Computed values

compound; space group; system; method; remark; result; experiment
Si3Ge2Sn; P3m1; +0.75% uniaxial strain along [1-100]; PET-MAD-S 1.6 (machine-learned potential); -; cell volume per atom 23.4 Å³/atom; -
alpha-quartz silica; P3221; -; BKS (force field); -; cell volume per atom 12.7 Å³/atom; volume 12.56 Å³/atom (diffraction)
CuZnO2; P3m1; -; MACE-MPA-0 (machine-learned potential); -; lowest zone-center optical phonon frequency (negative if imaginary) 67.86 cm-1; -
ThO2; Fm-3m; +1.8% shear strain between [001] and [110]; PBEsol; -; lowest zone-center optical phonon frequency (negative if imaginary) 274.4 cm-1; -
ordered SnS1.5Se0.5; P3m1; +3% equibiaxial strain in (11-20), other strain components zero; PBE0@PBE; -; calculated energy band gap 1.95 eV; -
Ta3VB4; Pm; -; PBEsol; doubtful: it includes the strain energy of another functional's geometry; formation enthalpy -0.84 eV per atom; -
BaCoPtAs2; I-4m2; -; PBEsol; not the ground state; formation enthalpy -0.63 eV per atom; -
MnFeCoPd; Pmm2; fixed MnFeCoNi cell; vdW-DF2; -; magnetic moment 0.00 μB/atom; -